{"formula": "CoTiI5", "sg": "Cmme", "xc": "r²SCAN+U+rVV10", "atomic volume [Å3/atom]": 38.5}
{"formula": "TlScTe2", "sg": "R-3m, No. 166", "xc": "r²SCAN+rVV10", "enthalpy of formation [eV atom⁻¹]": -1.08}
{"formula": "Si2O3ClF", "sg": "Pc, No. 7", "xc": "r²SCAN+rVV10", "D_calc [g/cc]": 2.18, "energy above the lowest-energy combination of other phases [meV atom⁻¹]": 24, "cohesive energy [eV atom⁻¹]": 5.73}
{"formula": "TlAg2(CN)3", "sg": "Cm, No. 8", "xc": "r²SCAN", "theoretical band gap E_g [eV]": 2.41}
{"formula": "Ba2CoTeO6", "sg": "I4/mmm, No. 139", "xc": "r²SCAN", "D_calc [g/cc]": 6.85, "cohesive energy [eV atom⁻¹]": 4.91}
{"formula": "Ti3Nb2C", "sg": "I4/mmm", "xc": "r²SCAN", "D_calc [g/cc]": 6.16, "energy above the lowest-energy combination of other phases [meV atom⁻¹]": 98, "cohesive energy [eV atom⁻¹]": 6.03, "DOS at the Fermi level [per eV per atom]": 0.94}
{"formula": "Li4Ge", "sg": "I4/m, No. 87", "xc": "r²SCAN", "net magnetization [μB/atom]": 0.00}
{"formula": "NaPt2AlO6", "sg": "C2/m, No. 12", "xc": "r²SCAN+rVV10", "atomic volume [Å3/atom]": 12.3}
{"formula": "wurtzite-derived zinc antimony nitride", "xc": "HSE", "theoretical minimum vertical gap between the valence and conduction bands [eV]": 1.61, "D_calc [g/cc]": 6.30, "energy above the lowest-energy combination of other phases [meV atom⁻¹]": 165, "measured": "Zn2SbN3 (alloy, P63mc): band gap 1.55 eV (film, 4.25 K, near-band-edge photoluminescence)"}
{"formula": "Ba3La2Cu4O10", "sg": "I4mm, No. 107", "xc": "r²SCAN", "enthalpy of formation [eV atom⁻¹]": -2.22}
{"formula": "Mn7Ni2Sb8", "sg": "Cm, No. 8", "xc": "r²SCAN", "D_calc [g/cc]": 7.14, "energy above the lowest-energy combination of other phases [meV atom⁻¹]": 92, "cohesive energy [eV atom⁻¹]": 3.25, "DOS at the Fermi level [per eV per atom]": 0.55}
{"formula": "RbSH", "sg": "P21/m", "xc": "r²SCAN", "D_calc [g/cc]": 2.47, "energy above the lowest-energy combination of other phases [meV atom⁻¹]": -151, "cohesive energy [eV atom⁻¹]": 2.92}